Q: What does GGA-PBEsol give for ordered Nb₀.₇₅Ta₀.₂₅O₂ (C222) (sheared by +2.25% between the [100] and [001] axes)?
A: The mean distance to the nearest neighbour is 1.981 Å, the shortest distance from O to its first shell of neighbours is 1.954 Å and the longest distance from O to its first shell of neighbours is 2.216 Å.

When CaF2 (Fm-3m) is measured, the shear modulus is 42.5 GPa (fluorite), the Young's modulus is 110 GPa, the C11 is 164 GPa (fluorite, single crystal), the C12 is 44.01 GPa (single crystal), the C44 is 33.7 GPa (cubic, single crystal) and the Poisson's ratio is 0.29 (fluorite, isotropic polycrystal average).
Task: estimate the SevenNet-0 (machine-learned potential) result for cubic calcium fluoride.
Answer: shear modulus (Hill average) 34.74 GPa, Young's modulus (Hill average) 90.09 GPa, elastic constant C11 141.9 GPa, elastic constant C12 39.86 GPa, elastic constant C44 26.73 GPa and Poisson's ratio (Hill average) 0.297

Task: estimate the MACE-MPA-0+D3(BJ) (machine-learned potential) result for MgAl₂S₂Se₂ (R3̄m) (-1.6% biaxial strain parallel to (0001)).
Answer: lowest optical phonon at the zone centre (negative if imaginary) 44.69 cm⁻¹

Q: What does GGA-PBEsol give for MgCdZnO₃ (P3m1) (-2% biaxial strain parallel to (112̄0)) (remark: doubtful)?
A: The static dielectric constant is 17.2.

Q: What does rigid-ion Morse (force field) give for SiZrO4 (I-4m2) (-1.2% biaxial strain in the (001) plane) (remark: doubtful: it relaxed to a cell whose proportions differ from the given one's by over 8%)?
A: The energy relative to the unstrained cell is 4.174 meV/atom and the mean in-plane stress, positive in tension is -4.781 GPa.

Task: estimate the PET-OMat-S (machine-learned potential) result for HgPdSi₂ (Cmcm) (remark: without LO-TO splitting).
Answer: highest zone-center phonon 390 cm-1

In experiments on Mo (Im-3m), the C44 is 109 GPa (single crystal, 293 K), the Poisson's ratio is 0.307, the longitudinal speed of sound is 6.37 km/s (bcc, at 2.25 MHz), the transverse speed of sound is 3350 m/s, or 3.35 km/s (298 K) and the Debye temperature is 375 K (calorimetric, fit at T near theta/2).
Task: estimate the r2SCAN+rVV10 result for Mo (molybdenum) (Im3̄m).
Answer: elastic constant C44 108.3 GPa, Poisson's ratio (Hill average) 0.300, longitudinal speed of sound in a polycrystal 6.642 km/s, transverse speed of sound in a polycrystal 3.548 km/s and elastic Debye temperature 472.1 K

Q: What does DFT-LDA give for In3GaTe4 (I422)?
A: The lattice constant a is 8.080 Å, the lattice constant c is 6.937 Å, the density is 6.780 g/cm³, the mean distance to the nearest neighbour is 2.957 Å, the shortest distance from Te to its first shell of neighbours is 2.808 Å and the longest distance from Te to its first shell of neighbours is 2.808 Å.

Q: What does MACE-MPA-0 (machine-learned potential) give for ordered SnS₀.₅Te₀.₅ (P4/mmm) (at 2 gigapascals) (remark: without LO-TO splitting)?
A: The highest zone-center phonon is 126 cm-1.

Measurements on unstrained YNbO4 (C2/c) find a volume of 12.36 Å³/atom (diffraction).
Task: estimate the MACE-MPA-0 (machine-learned potential) result for YNbO4 (P21/c) (-1.2% biaxial strain in the (001) plane).
Answer: volume 13.4 Å³/atom

Q: What does SevenNet-0 (machine-learned potential) give for MoCoNiSi₆ (P3m1)?
A: The bulk modulus is 174 GPa.

Task: estimate the GGA-PBEsol result for LaNiGa₂ (Cmmm) (at 3 gigapascals).
Answer: density of states within about 0.2 eV of the Fermi level 0.708 states/eV per atom

Q: What does r²SCAN give for BiGaS₃ (R3c) (remark: doubtful)?
A: The mean electronic relative permittivity is 11.14 and the long-wavelength refractive index (mean over directions) is 3.337.

Q: What does r²SCAN give for SnGeSi2O8 (Pmmm)?
A: The hole mass (harmonic mean over directions) is 1.531 m_e.

Q: What does rSCAN give for TlPbI₃ (thallium lead iodide) (Pm3̄m)?
A: The hole mass (harmonic mean over directions) is 0.136 m_e.

Task: estimate the GGA-PBEsol result for ordered Sn₀.₂₅Si₀.₂₅Ge₀.₅ (Cm) (-1% biaxial strain parallel to (100)).
Answer: longest distance from Sn to its first shell of neighbours 2.653 Å and strain normal to the (100) plane 0.546 %

Task: estimate the PET-OMAD-S (machine-learned potential) result for Pt₃Hg (Pm3̄m) ((111) plane strained biaxially by +1.6%, remaining dimensions unchanged).
Answer: lowest optical phonon at the zone centre (negative if imaginary) 92.10 cm⁻¹

Q: What does GGA-PBEsol give for Zn₃S₂Se (Imm2) (-1% biaxial strain parallel to (010)) (remark: without LO-TO splitting)?
A: The highest zone-center phonon is 330 cm-1.

Experimentally, YTaO4 (M' monoclinic, P2/c) has a = 5.295, b = 5.46, c = 5.108 Å (300 K, P2/a setting, powder XRD, on the paper's own axes) and a density of 7.55 g/cm³ (lightly doped phosphor).
Q: What does GGA-PBEsol give for M'-yttrium tantalate (+1% biaxial strain parallel to (100))?
A: The lattice constant a is 5.071 Å, the lattice constant b is 5.476 Å, the lattice constant c is 5.340 Å, the density is 7.531 g/cm³, the mean distance to the nearest neighbour is 1.981 Å and the shortest distance from Ta to its first shell of neighbours is 1.877 Å.

Q: What does revPBE give for FeMoPBi (Pm) (keeping the FeMoPSb lattice)?
A: The density of states within about 0.2 eV of the Fermi level is 0.700 states/eV per atom, the spin polarisation near the Fermi level is -15.30 % and the largest spin moment on one atom is 0.741 μB.

Q: What does DFT-LDA give for NiHg4 (Im-3m)?
A: The density of states within about 0.2 eV of the Fermi level is 0.260 states/eV per atom.

Task: estimate the GGA-PBEsol result for zinc-blende magnesium selenide (F4̄3m).
Answer: volume 26.2 Å³/atom

Task: estimate the MACE-MPA-0 (machine-learned potential) result for Co₁₀NiCu (P3m1) ((0001) plane strained biaxially by +1.6%, remaining dimensions unchanged).
Answer: energy relative to the unstrained cell 7.635 meV/atom and mean in-plane stress, positive in tension 6.610 GPa

Q: What does MACE-MPA-0 (machine-learned potential) give for Ta₄Co₇Cu (C2/m)?
A: The volume is 12.8 Å³/atom.